Calculated properties

crystal & space group & functional & result & experimental value \\
\hline
RbBr·H2O & Pmma & r2SCAN+D3 & energy of formation -1.4 eV per atom & - \\
Hg₂ZrGeTe & P4/nmm & r²SCAN & volume 25 Å³ per atom & - \\
WPbBa₂O₆ & C2/m & HSE & calculated band gap 3.0 eV & - \\
EuTiO3 & Imma & r²SCAN & bulk modulus 191 GPa & EuTiO3 (cubic perovskite, Pm-3m): bulk modulus = 180.9 GPa (powder, 300 K, high-pressure x-ray diffraction) \\